Computed values

Formula  Symmetry  Theory  Volume [Å3/atom]  measured
LaGeSbO6  P312  r2SCAN meta-GGA  13  -
Ni₂SrSb₄  No. 139  r2SCAN meta-GGA  27  -
PdO2  P-3m1  r2SCAN meta-GGA  12  -
CoFeCaB₆  No. 44  r2SCAN meta-GGA  9  -
PbBrF  No. 62  revTPSS  23  PbBrF (P4/nmm): volume = 22.10 Å³/atom (diffraction)
Zn(OH)₂·H₂O  No. 1  r2SCAN meta-GGA  10  -
Ca2Bi2Te2S3  P-3m1  r2SCAN+rVV10  28  -
InZnRbAs₂  No. 62  HSE06+D3  25  -
Zn₃Pt₃TiHf₂  No. 62  r2SCAN meta-GGA  17  -
BiIn₂Cs₃As₂  No. 64  r2SCAN+rVV10  38  -
MgTm₅CaS₈  No. 36  r2SCAN meta-GGA  21  -
wurtzite BAs  No. 186  HSE06+D3  13  BAs (F-43m): volume = 13.63 Å³/atom (diffraction)
Ru₃Y₂Ge  No. 166  r2SCAN meta-GGA  18  -
LiIr2Ga2Sn  P63/mmc  r2SCAN meta-GGA  16  -
SbPo₂Te₂  No. 166  rev-vdW-DF2  34  -
Rb2LiTaO4  Cmc21  r2SCANh  18  -